First-principles data

- NiWO₄ (nickel tungstate) (P2/c, no. 13): HSE06 (remark: not the ground state) calculated widest gap near the Fermi level 3.467 eV, calculated gap between filled and empty levels 3.467 eV, largest spin moment on one atom 1.747 μB [measured: band gap = 2.97 eV (wolframite), ordered moment = 2.25 μB (single crystal, for Ni, single-crystal neutron diffraction)]
- Ti4GaSn (P-6m2), Ge substituting for Ga, 1 in 6: LDA (remark: doubtful: it includes the strain energy of another functional's geometry) substitution energy -0.42 eV
- (101) Nb₄BSi surface (P4/mcc, no. 124), slab thickness = 3.8 Å: r2SCAN density of states within about 0.2 eV of the Fermi level 0.718 states/eV per atom
- NpAs (Fm-3m): HSE06 magnetic moment 1.89 μB/atom